Calculated properties

YPt2Ga2 (I4/mmm) / GGA-PBE / volume 18.5 Å³ per atom
HfPtS<sub>2</sub>Te<sub>2</sub> (Pm) / PBE+D3(BJ) / volume 23.1 Å³ per atom
TaVNbN3 (P3) / GGA-PBEsol / volume 10.6 Å³ per atom
YSc<sub>2</sub>AlN<sub>4</sub> (R3m) / GGA-PBEsol / volume 11.2 Å³ per atom
ordered ZnS<sub>0.5</sub>Te<sub>0.5</sub> (R3m) / GGA-PBEsol / volume 23.5 Å³ per atom
ReCoP (Pnma) / MACE-MPA-0 (machine-learned potential) / volume 11.7 Å³ per atom
TiGeO<sub>4</sub> (Cmmm) / GGA-PBE / volume 10.2 Å³ per atom
TaNbAsP (Imm2) / r²SCAN / volume 16.6 Å³ per atom
BiGaO<sub>3</sub> (R3c) / GGA-PBE / volume 12.6 Å³ per atom
GeSi<sub>5</sub> (Pm) / GFN1-xTB (tight binding) / volume 22.4 Å³ per atom
Y<sub>2</sub>TaNbO<sub>8</sub> (P-1) / r²SCAN / volume 13.1 Å³ per atom
HfZrTiNi3Sn3 (Cm) / SevenNet-0 (machine-learned potential) / volume 18.7 Å³ per atom
willemite-II silicon nitride / GGA-PBEsol / volume 9.6 Å³ per atom; vs measured: Si3N4 (P63/m): volume 10.39 Å³/atom (150 K, diffraction)
ZrMoTeO8 (P3m1) / PET-OMAD-S+D3(BJ) (machine-learned potential) / volume 16.5 Å³ per atom
YSc<sub>3</sub>In<sub>2</sub>N<sub>6</sub> (C2/m) / MACE-MPA-0 (machine-learned potential) / volume 12.5 Å³ per atom
H4CdZnO4 (P2/m) / r2SCAN+D3(BJ) / volume 8.8 Å³ per atom
Zn4SeO3 (Amm2) / GGA-PBE / volume 15.4 Å³ per atom
palladium tetrafluoride (PdF<sub>4</sub>) (I4<sub>1</sub>md) / GGA-PBEsol / volume 12.8 Å³ per atom; vs measured: PdF4 (Fdd2): volume 12.57 Å³/atom (diffraction)
CoPtSi<sub>2</sub> (Pmc2<sub>1</sub>) / MACE-MPA-0 (machine-learned potential) / volume 13.4 Å³ per atom
titanium aluminide (TiAl) (P-6m2) / GGA-PBEsol / volume 16.2 Å³ per atom
CdHgZnSe<sub>3</sub> (P3m1) / GGA-PBE / volume 28.0 Å³ per atom
Ba<sub>2</sub>SrCaTi<sub>4</sub>O<sub>12</sub> (Imm2) / rigid-ion Morse (force field) (remark: doubtful) / volume 12.3 Å³ per atom
Cs4Sb3AsP2 (Cm) / PET-OMat-S (machine-learned potential) / volume 45.8 Å³ per atom
Ag<sub>2</sub>Mg<sub>4</sub>Ga<sub>2</sub>Se<sub>3</sub>S<sub>5</sub> (P1) / PET-MAD-S 1.6 (machine-learned potential) / volume 23.4 Å³ per atom
Ta<sub>2</sub>WMoAl<sub>12</sub> (Pmmm) / GGA-PBEsol / volume 15.3 Å³ per atom
Ta<sub>3</sub>Nb<sub>3</sub>C<sub>4</sub>P<sub>2</sub> (R32) / PET-OMat-S (machine-learned potential) / volume 15.4 Å³ per atom
Sn<sub>3</sub>PtS<sub>8</sub> (R-3m) / GGA-PBEsol / volume 22.5 Å³ per atom
monoclinic sodium hydroxide / r²SCAN (remark: doubtful) / volume 10.4 Å³ per atom; vs measured: volume 10.98 Å³/atom (diffraction)
PdPt<sub>3</sub>Al<sub>3</sub>Ge (P1) / GGA-PBEsol / volume 14.6 Å³ per atom
B1 rubidium bromide / GGA-PBE / volume 43.2 Å³ per atom; vs measured: volume 40.65 Å³/atom (diffraction)
CuAu-I-type GaSb<sub>0.5</sub>As<sub>0.5</sub> / rev-vdW-DF2 / volume 27.0 Å³ per atom
RbGaSeTe (Fmmm) / MACE-MPA-0 (machine-learned potential) / volume 33.6 Å³ per atom